Be2 Hg4 Se1 Te5 (space group Cm) was studied in r²SCAN, where its V/N equals 29.3 Å³/atom.
Pt3 V1 (space group Pm3̄m) was studied in HSE06, where its V/N equals 14.9 Å³/atom. Measurements on Pt3 V1 (Pm-3m) find a volume of 14.59 Å³/atom (diffraction).
Within MS2, Co1 Ru2 W1 (space group P4/mmm) is found to have a V/N of 12.9 Å³/atom.
Within HSE06, Ba1 Cu1 Ir1 Zn1 (space group R3m) is found to have a V/N of 23.0 Å³/atom.